First-principles data

According to HSE06+D3, KDP-type ammonium dihydrogen arsenate has a high-frequency dielectric constant ε∞ of 2.39.

According to PBEsol, TbFeO3 (Pnma) has a high-frequency dielectric constant ε∞ of 14.8. As measured, it has an electronic permittivity of 4.82 (orthorhombic perovskite, single crystal, along a, 300 K, infrared reflectivity fit).

According to HSE06+D3, indium(I) iodide (InI) (Cmcm) has a high-frequency dielectric constant ε∞ of 9.49. Measurements on it find an electronic permittivity of 7.7.

At the r2SCAN level, BiNbO4 (Pnna) shows a high-frequency dielectric constant ε∞ of 5.54.